reidite (ZrSiO4) (I41/a), at 5 GPa by SCAN+rVV10 => volume 9.6 Å³/atom; vs experiment: ZrSiO4 (I41/a) at ambient pressure: volume 10.09 Å³/atom (diffraction)